trigonal Hf3TaSe7Te (P3m1, No. 156) / PBE+D3(BJ) / a 3.658 Å / unit-cell parameter c 24.70 Å
SiAl7 (P4/mmm) / DFT-PBEsol / a 5.741 Å / unit-cell parameter c 3.860 Å
alpha-zirconium monosilicide, at a (001) biaxial strain of -1.6% / DFT-PBEsol / a 6.837 Å / lattice parameter b 3.715 Å / unit-cell parameter c 5.317 Å [measured: ZrSi (Pnma): a = 6.993, b = 3.784, c = 5.3 Å (powder, Debye-Scherrer XRD, on the paper's own axes)]
WS2 (P63/mmc), As substituting for S, 6.25% As / PBE+D3(BJ) / a 3.170 Å / unit-cell parameter c 12.00 Å / mean dopant–neighbour distance over the 3 closest atoms 2.533 Å / relative change in volume per atom -0.067 %
fcc iridium (Fm-3m, No. 225), Co on a lattice site, 1 of 27 replaced / DFT-PBEsol / a 3.822 Å / mean dopant–neighbour distance over the 12 closest atoms 2.686 Å / relative change in volume per atom -0.876 %
rhombohedral SnSb2Te4 (R-3m, No. 166), As incorporated on the Te sublattice (6-fold site), 1 of 16 replaced / rev-vdW-DF2 / a 4.327 Å / unit-cell parameter c 41.15 Å / mean dopant–neighbour distance over the 6 closest atoms 2.989 Å / relative change in volume per atom -2.517 %
rhombohedral RbKTl4Bi2 (R-3m, No. 166) / DFT-PBEsol / a 5.686 Å / unit-cell parameter c 27.68 Å
hexagonal WSSe (P-6m2, No. 187) / r2SCAN+D3(BJ) / a 3.230 Å / unit-cell parameter c 25.50 Å
alpha-quartz GeO2 (P3221) / DFT-PBEsol / a 4.988 Å / unit-cell parameter c 5.691 Å / ρ_calc 4.251 g/cm^3 [measured: a = 4.987, c = 5.652 Å (alpha-quartz type, 300 K, diffraction), density = 4.28 g/cm³ (hexagonal quartz-like)]
hexagonal Al2B2N2AsP (P-6m2, No. 187), Se incorporated on the P sublattice, 1 of 4 replaced / PBE+D3(BJ) / a 3.216 Å / unit-cell parameter c 12.84 Å / mean dopant–neighbour distance over the 3 closest atoms 1.931 Å / relative change in volume per atom -0.584 %
tetragonal Nb3Ga2 (P4/mbm, No. 127), Si incorporated on the Ga sublattice, doped with 25% silicon / DFT-PBEsol / a 6.833 Å / unit-cell parameter c 3.476 Å / mean dopant–neighbour distance over the 9 closest atoms 2.616 Å / relative change in volume per atom -1.278 %
trigonal TaSi2 (tantalum disilicide) (P3112, No. 151) / DFT-r2SCAN / a 4.781 Å / unit-cell parameter c 6.560 Å
trigonal ordered Ta0.375Nb0.625N (P3m1, No. 156), O incorporated on the N sublattice (site 1 of 8), doped with 4.17% oxygen / DFT-PBEsol / a 2.930 Å / unit-cell parameter c 22.93 Å / mean dopant–neighbour distance over the 6 closest atoms 2.238 Å / relative change in volume per atom 0.070 %
chalcopyrite silver gallium sulfide (I-42d, No. 122) / DFT-PBEsol / a 5.668 Å / ρ_calc 4.727 g/cm^3 / mean NN distance 2.356 Å / average distance between S and its 4 nearest neighbours 2.404 Å [measured: a = 5.756, c = 10.299 Å (chalcopyrite, 301 K, X-ray powder diffraction), density = 4.72 g/cm³ (chalcopyrite, X-ray)]
Mn2ZnTe3 (P-3m1) / DFT-PBEsol / a 3.915 Å / unit-cell parameter c 9.963 Å
TiCuAl4 (I-4m2), Ag substituting for Cu, 1 in 4 / DFT-PBE / a 3.946 Å / unit-cell parameter c 23.82 Å / mean dopant–neighbour distance over the 12 closest atoms 2.827 Å / relative change in volume per atom 1.867 %
hexagonal WMo3S2Te6 (P-6m2, No. 187), Cl incorporated on the S sublattice, 1 of 6 replaced / rev-vdW-DF2 / a 3.444 Å / unit-cell parameter c 27.25 Å / mean dopant–neighbour distance over the 3 closest atoms 2.585 Å / relative change in volume per atom 0.170 %
cubic PdSi (palladium monosilicide) (P213, No. 198), Ga incorporated on the Si sublattice, 1 of 16 replaced / DFT-r2SCAN / a 4.843 Å / mean dopant–neighbour distance over the 13 closest atoms 2.800 Å / relative change in volume per atom -0.056 %
orthorhombic InAlPAs (Pmm2, No. 25) / DFT-PBE / a 4.108 Å / lattice parameter b 4.137 Å / unit-cell parameter c 5.846 Å
tetragonal NaYAsBr (P4/mmm, No. 123) / DFT-PBEsol / a 4.044 Å / unit-cell parameter c 5.974 Å
trigonal MoSi2C3 (P3m1, No. 156), P incorporated on the C sublattice (site 1 of 6), 1 of 24 replaced / DFT-PBE / a 3.116 Å / unit-cell parameter c 16.41 Å / mean dopant–neighbour distance over the 4 closest atoms 2.357 Å / relative change in volume per atom 1.762 %
trigonal Ga4TeSe2S (P3m1, No. 156), P incorporated on the Se sublattice (site 2 of 2), doped with 25% phosphorus / PBE+D3(BJ) / a 3.824 Å / unit-cell parameter c 15.44 Å / mean dopant–neighbour distance over the 3 closest atoms 2.302 Å / relative change in volume per atom -1.992 %
trigonal ordered MoS0.5Se1.5 (P3m1, No. 156), at a (0001) biaxial strain of -1% / PBE+D3(BJ) / a 3.213 Å / unit-cell parameter c 12.61 Å
orthorhombic BaZn2 (Imma, No. 74), La incorporated on the Ba sublattice, 1 of 8 replaced / DFT-PBE / a 5.017 Å / lattice parameter b 8.104 Å / mean dopant–neighbour distance over the 18 closest atoms 3.720 Å / relative change in volume per atom -8.825 %
monoclinic HfWO5 (Pm, No. 6) / DFT-PBEsol / a 3.880 Å / lattice parameter b 3.783 Å / unit-cell parameter c 6.550 Å / ρ_calc 7.727 g/cm^3 / mean NN distance 1.889 Å / average distance between W and its 6 nearest neighbours 1.917 Å
tetragonal ordered Sn0.25Si0.25Ge0.5 (P-4m2, No. 115), Ga incorporated on the Sn sublattice, 1 of 8 replaced / DFT-PBEsol / a 4.085 Å / unit-cell parameter c 5.839 Å / mean dopant–neighbour distance over the 4 closest atoms 2.451 Å / relative change in volume per atom -1.402 %
cubic LaRh3B (Pm-3m, No. 221), N incorporated on the B sublattice, 1 of 8 replaced / DFT-r2SCAN / a 4.255 Å / mean dopant–neighbour distance over the 6 closest atoms 2.098 Å / relative change in volume per atom -0.171 %
ZrMoN2 (P-6m2), W substituting for Mo, 25% W / DFT-r2SCAN / a 3.640 Å / unit-cell parameter c 4.453 Å / mean dopant–neighbour distance over the 5 closest atoms 2.097 Å / relative change in volume per atom 0.057 %
Ag2CuSn (Pmm2), Au substituting for Ag (site 1 of 3), 12.5% Au / DFT-PBE / a 4.693 Å / lattice parameter b 5.979 Å / unit-cell parameter c 5.113 Å / mean dopant–neighbour distance over the 12 closest atoms 2.955 Å / relative change in volume per atom 0.086 %
monoclinic ordered Ta0.25Nb0.75Sb (Cm, No. 8) / DFT-PBE / a 7.476 Å / lattice parameter b 7.474 Å / unit-cell parameter c 12.85 Å
ferroelectric LiNbO3 (R3c), Mo substituting for Nb, 1 in 8 / DFT-PBEsol / a 5.129 Å / unit-cell parameter c 13.78 Å / mean dopant–neighbour distance over the 6 closest atoms 1.955 Å / relative change in volume per atom -0.424 %
HfZrCN (R3m), Ti substituting for Zr, 1 in 7 / DFT-PBE / a 3.255 Å / unit-cell parameter c 15.99 Å / mean dopant–neighbour distance over the 6 closest atoms 2.275 Å / relative change in volume per atom -1.349 %